| Formula | Symmetry | Functional | Remark | Result | experiment |
|---|---|---|---|---|---|
| NiSeCl | Pmmn | r2SCAN+rVV10 | - | nickel 3d occupation number per atom 8.5; Ni 3d-band center vs. E$_{F}$ (occupied states) -2.64 eV; selenium 4p occupation number per atom 4.3; Se 4p-band center vs. E$_{F}$ (occupied states) -3.83 eV; chlorine 3p occupation number per atom 5.4; Cl 3p-band center vs. E$_{F}$ (occupied states) -3.88 eV | - |
| Rb$_{3}$LaSm$_{2}$S$_{6}$ | C2/m | r2SCAN+rVV10 shifted to the HSE06 gap | 4f levels left out | direct-transition absorption onset at α = 1 × 10⁴ cm⁻¹ 3.65 eV; calculated absorption edge offset above E$_{g}$ 0.40 eV; direct-transition absorption onset at α = 10 × 10⁴ cm⁻¹ 3.77 eV; α$_{dir}$(589 nm) 0.00 per μm; ideal solar conversion efficiency of a 0.5 micron thick PV cell without phonon-assisted absorption 0.7 % | - |
| LaTc$_{2}$C$_{2}$ | Fddd | r2SCAN | - | real part of the dielectric function at 633 nm 2.2; imaginary permittivity ε″ at 633 nm 22 | - |
| Rb$_{2}$YNp$_{3}$O$_{12}$ | P$\bar{1}$ | r2SCAN+U | - | Np–O nearest-neighbor distance 1.92 Å; Y–O nearest-neighbor distance 2.24 Å; Rb–O nearest-neighbor distance 3.06 Å | - |
| TlAcTiS$_{4}$ | P2$_{1}$/m | r2SCAN+rVV10 | - | magnitude of C$_{Q}$(Ti) 20.9 MHz; highest NQR transition frequency for Ti 4.48 MHz | - |
| LiTeO$_{2}$Cl | P2$_{1}$/m | r2SCAN+rVV10 | - | average electron effective mass 0.98 m0 | - |
| Cr2Pd9Zn | P4/mmm | r2SCAN | - | largest spin magnetic moment in an atom-centered sphere 3.39 Bohr magnetons | - |
| Na$_{2}$LiSnBr$_{6}$ | R3 | r2SCAN+rVV10 | - | tin 5s occupation number per atom 1.6; DOS-weighted average of E − E$_{VBM}$ over occupied Sn 5s states -6.30 eV; tin 5p occupation number per atom 1.7; bromine 4p occupation number per atom 5.5; DOS-weighted average of E − E$_{VBM}$ over occupied Br 4p states -2.74 eV | - |
| ZnGa4Al4 | I4/mmm | r2SCAN | - | ρλ along the worst axis 6.57 ×10⁻¹⁶ Ω m² | - |
| Tl$_{2}$SnTe$_{3}$ | Pnma | r2SCAN+rVV10 | - | thallium 6s occupation number per atom 1.9; DOS-weighted average of E − E$_{VBM}$ over occupied Tl 6s states -4.87 eV; thallium 6p occupation number per atom 1.1; tin 5s occupation number per atom 1.4; DOS-weighted average of E − E$_{VBM}$ over occupied Sn 5s states -7.86 eV; tin 5p occupation number per atom 2.2 | - |
| Pt$_{2}$AuIn | P4/mmm | r2SCAN | - | abs. cross section per particle volume (small sphere in water, 400–700 nm) 15 μm²/μm³; abs. cross section per particle volume (small sphere in water, 700–1350 nm) 2.7 μm²/μm³ | - |
| SrGeO$_{3}$ | P2$_{1}$2$_{1}$2$_{1}$ | r2SCAN | - | bulk elastic modulus 59 GPa | SrGeO3 (Pm-3m): bulk modulus = 194 GPa (powder X-ray diffraction in a diamond anvil cell) |